Calculated properties

AM05 predicts that GaAl4P4As (space group R3m, rhombohedral) has a calculated minimum vertical band gap of 1.860 eV.
LDA gives C8H8ClNO6 (space group P-1) (at 6 GPa) a calculated minimum vertical band gap of 2.559 eV.
HSE06 gives Sr3MoO6 (space group P2_1/c, monoclinic) ((100)-plane biaxial strain: -2%) a calculated minimum vertical band gap of 3.936 eV.
SOGGA11-X predicts that LaY3Ge2Mo2O16 (space group C2, monoclinic) ((010)-plane biaxial strain: +3%) has a calculated minimum vertical band gap of 5.812 eV.
SCAN predicts that SnGeSSe3 (space group P3m1) (+0.8% biaxial strain in the (0001) plane) has a calculated minimum vertical band gap of 0.616 eV.
HSE06 gives PbZrN2 (space group R-3m) a calculated minimum vertical band gap of 1.720 eV, a directionally averaged hole effective mass (harmonic mean) of 0.309 m₀, an arithmetic mean of the Voigt and Reuss shear moduli of 101.9 GPa, a Hill Young's modulus E_H of 253.0 GPa, a C11 of 322.5 GPa and a C12 of 86.32 GPa.
mBJ predicts that BiSbOSe2 (space group Cmc2_1, orthorhombic) (lattice parameters set to BiSbOS2 values) has a calculated minimum vertical band gap of 1.301 eV.
MS1 gives Ag2GeS2Te (space group Imm2) (+4.5% shear strain between [001] and [100]) a calculated minimum vertical band gap of 0.361 eV.
HSE06+D3(BJ) predicts that C18H15IF3NO (space group P1, triclinic) has a calculated minimum vertical band gap of 4.453 eV.
CAM-B3LYP predicts that Hf2Ni2GaBi (space group P-4m2) has a calculated minimum vertical band gap of 2.455 eV.
r2SCAN0 gives C8H6BrN3O2 (space group P-1) a calculated minimum vertical band gap of 4.923 eV.
When unstrained CsPbBr3 (Pnma) is measured, the hole mass is 0.26 m_e (angle-resolved photoelectron spectroscopy). HSE06 gives tetragonal cesium lead tribromide ((001)-plane biaxial strain: -1.2%) a calculated minimum vertical band gap of 2.447 eV, a directionally averaged hole effective mass (harmonic mean) of 0.235 m₀, a strain energy E_s of 1.388 meV/atom and a mean in-plane stress (negative in compression) of -0.419 GPa.
HSE06@PBE gives Rb2AgLaCl6 (space group Fm-3m) (on the lattice of Cs2AgLaCl6) a calculated minimum vertical band gap of 5.576 eV.
PBEsol predicts that Mg2Zn3S5 (space group I-4m2) (on the lattice of Mg2Cd3S5) has a calculated minimum vertical band gap of 1.810 eV.
HSE06 predicts that B7N4P3 (space group I-4m2, tetragonal) ([100] axis strained uniaxially by +1%) has a calculated minimum vertical band gap of 1.540 eV, a strain energy E_s of 1.311 meV/atom and a longitudinal stress in uniaxial tension (+) or compression (−) of 5.491 GPa.
B1WC gives Ag2SiS2Se (space group Imm2) a calculated minimum vertical band gap of 1.381 eV.
In the lab, unstrained AgGaO2 (Pna21) shows a band gap of 2.19 eV (powder). DSH gives α-silver gallate (space group R-3m, rhombohedral) ([0001] axis strained uniaxially by -0.8%) a calculated minimum vertical band gap of 4.084 eV.
LDA predicts that C6H4F4I2N2 (space group P-1, triclinic) has a calculated minimum vertical band gap of 2.985 eV.
GW (G0W0@r2SCAN) gives ordered CdSe0.5Te0.5 (space group P3m1, trigonal) a calculated minimum vertical band gap of 1.146 eV.
HSE06+D3(BJ) predicts that C20H10F8O4 (space group P-1, triclinic) has a calculated minimum vertical band gap of 3.408 eV and a directionally averaged hole effective mass (harmonic mean) of 2.832 m₀.
LDA gives ZnAl2SnN4 (space group I-42m, tetragonal) a calculated minimum vertical band gap of 1.801 eV.
HSE06+D3 gives Hf2PtSe3Te3 (space group Cm, monoclinic) ([100] axis strained uniaxially by -0.8%) a calculated minimum vertical band gap of 0.846 eV, a strain energy E_s of 0.166 meV/atom and a longitudinal stress in uniaxial tension (+) or compression (−) of -0.198 GPa.
MS0 predicts that AgCdAlTe3 (space group Cm, monoclinic) ((001)-plane biaxial strain: +0.8%) has a calculated minimum vertical band gap of 0.774 eV.
HSE06 predicts that Ag3POSe3 (space group Cm) has a calculated minimum vertical band gap of 1.783 eV.
HSEsol gives PbSbF5 (space group Cc, monoclinic) a calculated minimum vertical band gap of 5.733 eV.
r2SCAN predicts that Mg3BeN2O (space group P4/mmm, tetragonal) has a calculated minimum vertical band gap of 1.972 eV.
HSE06 predicts that Sr6AsP2At3 (space group C2/m, monoclinic) (+2% uniaxial deformation along [100], cell otherwise fixed) has a calculated minimum vertical band gap of 2.171 eV.
DD-PBE0 gives C10H10Br6IN2P (space group C2/m, monoclinic) a calculated minimum vertical band gap of 2.590 eV.
DD-r2SCANH predicts that Cs2SH2Br4 (space group I4/mmm, tetragonal) has a calculated minimum vertical band gap of 2.268 eV.
r2SCAN+D3(BJ) predicts that In2Ga2Te3Se3 (space group Cm) (on the lattice of In2Ga2Te3S3) has a calculated minimum vertical band gap of 0.784 eV.
Experiment gives CaO (NaCl structure, Fm-3m) at ambient pressure a smallest direct gap of 6.88 eV (2 K, at X). AM05 predicts that CaO (space group Pm-3m) (at 4 GPa) has a calculated minimum vertical band gap of 2.993 eV.
TM gives Cu2CrS4 (space group I-42m, tetragonal) a calculated minimum vertical band gap of 0.666 eV.